Crystal & Symmetry & Case & Theory & Remark & Result & experiment \\
\hline
HfZrS4 & C2/m & +0.5% biaxial strain in the (100) plane & PBE+D3(BJ) & - & computed min. direct gap 0.755 eV & - \\
MnNiCl2I2 & Cm & +2.4% uniaxial strain along [001] & PBE+D2 & doubtful: so small a gap may close between the k-points & computed energy gap 0.04 eV & - \\
Pt1 Ru5 & P$\bar{6}$m2 & ε$_{biax}$ = +0.75% in the (0001) plane & GGA-PBE & - & ε$_{⊥}$ (normal to the (0001) plane) -0.478 % & - \\
orthorhombic CrVO4 & Cmcm & +1.6% biaxial strain in the (010) plane & PET-OMat-S (machine-learned potential) & not the ground state & average volume per atom 12.5 Å3/atom & unstrained CrVO4 (Cmcm): volume = 11.38 Å³/atom (diffraction) \\
Se4 Ta1 W1 & P$\bar{3}$m1 & - & rev-vdW-DF2 & - & average volume per atom 21.3 Å3/atom & - \\
C2 Ge1 Mo1 & P3m1 & under uniaxial strain of +4.5% in the [0001] direction & GGA-PBEsol & - & average transverse strain -1.175 % & - \\
C7 Hf3 Nb2 Ti2 & Imm2 & at 20 GPa & GGA-PBE & - & computed energy gap 0.00 eV & - \\
Ba3 O9 Sn2 Zr1 & Cmmm & - & HSE06@PBE & - & computed min. direct gap 3.723 eV & - \\
Pt1 Se4 Sn1 & C2/m & (100)-plane biaxial strain: +2.4%, cell clamped out of plane & PBE+D3(BJ) & - & average nearest-neighbor distance ⟨d$_{NN}$⟩ 2.583 Å; minimum distance from Se to its nearest neighbors 2.537 Å; first-shell Se bond distance (max.) 2.754 Å & - \\
Cd3 In2 O8 Sn1 & Cm & - & LDA & - & average volume per atom 13.8 Å3/atom & - \\
Na2 Nb4 O11 & C2/m & - & GGA-PBEsol & - & G$_{H}$ 23.18 GPa; aggregate Young's modulus Y (VRH) 61.19 GPa; Poisson's ratio ν$_{H}$ in the Hill approximation 0.320; longitudinal sound speed in the polycrystalline material 4.686 km s⁻¹; speed of sound (shear waves, polycrystal) 2.412 km s⁻¹ & - \\
C2 Mo3 N2 Nb1 & P3m1 & - & PET-MAD-S 1.6 (machine-learned potential) & - & lowest zone-centre optic mode frequency (negative when imaginary) 103.6 cm^-1 & - \\